Computed values

At the r2SCAN level, monoclinic CuNbO₃ (C2/m) ((001) in-plane biaxial strain of +2.4%) shows a lattice constant a of 9.772 Å, a lattice constant b of 8.754 Å, a lattice constant c of 6.697 Å, a density of 4.740 g/cm³, a mean distance to the nearest neighbour of 1.839 Å and a shortest distance from O to its first shell of neighbours of 1.780 Å. When CuNbO3 (C2/m) is measured, a = 9.499, b = 8.439, c = 6.768 Å (powder X-ray diffraction, on the paper's own axes).